DFT results

With PET-OMat-S (machine-learned potential), we obtain for BaRhInSn [R3m] a volume per atom of 29.1 Å³/atom.
With DFT-HSE06, we obtain for Ti3Mo5 [Im-3m] a near-Fermi-level density of states (DOS, window half-width ≈ 0.2 eV) of 1.192 states/eV per atom.
With DFT-PBEsol, we obtain for Cs2CaCdBr6 [Fm-3m] a ⟨ε$_∞$⟩ of 3.489, a n$_{avg}$ (long-wavelength limit, mean over directions) of 1.868 and a signed birefringence (n$_ε$ − n$_ω$) of 0.000.
With TM, we obtain for 1T-VTe2 [P-3m1] (+2.25% shear strain between [1-100] and [11-20]) a near-Fermi-level density of states (DOS, window half-width ≈ 0.2 eV) of 0.603 states/eV per atom, an average band velocity magnitude at E$_F$ of 2.621 10⁵ m/s, a near-E$_F$ spin polarization of 65.96 % and a maximum local spin moment of 1.361 μB.
Calculations on ordered LuTe$_{0.5}$S$_{0.5}$ [#160] with r2SCAN+D3(BJ)-ATM yield a ΔE$_f$ of -1.79 eV/atom.
With PET-OMAD-S (machine-learned potential), we obtain for double perovskite Sr$_2$AlTaO$_6$ (at 2.5 GPa) a volume per atom of 11.6 Å³/atom.
Calculations on Ca$_2$V$_2$O$_7$ [#2] (ε_[010] = -1.5%, uniaxial) with DFT-r2SCAN yield a calculated minimum direct energy gap of 3.267 eV. In experiments on unstrained Ca2V2O7 (P-1), the band gap is 2.67 eV (powder, UV-visible absorption edge).
Calculations on Ag$_5$Pt [#47] with vdW-DF-cx yield a volume per atom of 16.6 Å³/atom.
With SCAN, we obtain for Ta3Ga [Pm-3n] a near-Fermi-level density of states (DOS, window half-width ≈ 0.2 eV) of 1.300 states/eV per atom.
With DFT-HSE06, we obtain for Ti$_3$NbAl$_4$ [#12] a calculated energy gap of 0.00 eV.
Calculations on Sr$_2$RuGa [#160] (under biaxial strain of +1.5% in the (0001) plane) with WC yield a near-Fermi-level density of states (DOS, window half-width ≈ 0.2 eV) of 0.841 states/eV per atom and an average band velocity magnitude at E$_F$ of 3.508 10⁵ m/s.
Calculations on CN$_2$OS$_2$ [#19] with HSE06+D3(BJ) yield a calculated energy gap of 3.40 eV.
With DFT (LDA), we obtain for In4P3As [P3m1] a m$_h$* (harmonic average over directions) of 0.080 m_0.
Calculations on Ni$_3$B [#167] (constrained to the Ni$_3$C lattice) with WC yield a near-Fermi-level density of states (DOS, window half-width ≈ 0.2 eV) of 0.456 states/eV per atom.
Calculations on Mo2Pd5Ir [Amm2] with DFT-HSE06 yield a volume per atom of 14.6 Å³/atom.
Calculations on Ba$_3$WO$_6$ [#148] with PET-OMat-S (machine-learned potential) yield a C$_{44}$ of 20.85 GPa, a largest normal-mode wavenumber at the simulation cell's Brillouin-zone center of 723.8 cm⁻¹, a Hill-averaged Poisson ratio of 0.356, a polycrystalline longitudinal elastic wave velocity v$_l$ of 4.386 km s⁻¹, a S-wave velocity of the polycrystalline material of 2.074 km s⁻¹ and a Debye temperature from elastic constants of 259.1 K.
Calculations on GdGa$_3$O$_6$ [#146] (ε_[0001] = +2.4%, uniaxial) with LDA+U yield a calculated energy gap of 2.62 eV.
With SevenNet-0+D3(BJ) (machine-learned potential), we obtain for Sr$_2$Ca$_4$GeO$_8$ [#139] a ΔE$_f$ of -2.77 eV/atom.
Calculations on AlSe [#160] with HSE06+D3(BJ) yield a calculated energy gap of 1.89 eV.
With ωB97X, we obtain for La$_2$Tl$_2$SSe$_3$ [#156] a calculated energy gap of 6.34 eV.
With DFT-HSE06, we obtain for Mo2CrMn3 [R-3m] (+1% biaxial strain in the (0001) plane, other dimensions held) a calculated energy gap of 0.00 eV.
With r2SCAN+SOC, we obtain for ScRh3B2 [P6/mmm] a near-Fermi-level density of states (DOS, window half-width ≈ 0.2 eV) of 0.394 states/eV per atom.
Calculations on SiAsS [P-1] (+2.4% uniaxial strain along [100], other dimensions held) with rev-vdW-DF2 yield a lowest optical-branch frequency at the BZ center (negative for an imaginary mode) of 106.2 cm⁻¹.
Calculations on Na2PbS2 [P-3m1] with DD-r2SCANH yield a calculated energy gap of 2.79 eV.
With DFT-PBEsol, we obtain for MgLa2TiO6 [C2/m] (-1.2% uniaxial strain along [001]) an elastic strain energy of 1.430 meV atom⁻¹ and an applied uniaxial stress (σ > 0 for tension) of -3.165 GPa.
Calculations on CdHg$_2$Zn$_2$Te$_5$ [#160] with SevenNet-0 (machine-learned potential) yield a volume per atom of 33.7 Å³/atom.
With DFT-HSE06, we obtain for V$_2$MoO$_8$ [#35] (ε_[001] = +2%, uniaxial) (remark: doubtful: it relaxed to a cell whose proportions differ from the given one's by over 8%) a calculated energy gap of 2.69 eV.
With DFT-PBEsol, we obtain for MgGeN$_2$ [#160] (+1% strain along [0001], no Poisson relaxation) a lowest optical-branch frequency at the BZ center (negative for an imaginary mode) of 151.2 cm⁻¹.
With DFT-PBEsol, we obtain for MgZn4Se2Te3 [R3m] (remark: doubtful) a low-frequency dielectric constant of 10.9.
Calculations on CaZn2WO6 [R3] with DFT-PBEsol yield a ΔE$_f$ of -2.11 eV/atom.
Calculations on Cs$_3$RbCa$_4$As$_2$Sb$_2$ [#107] with DFT-PBEsol yield a calculated energy gap of 1.51 eV.
Calculations on CrCo$_3$ [#221] (constrained to the CrPd$_3$ lattice) with optB86b-vdW yield a calculated energy gap of 0.00 eV.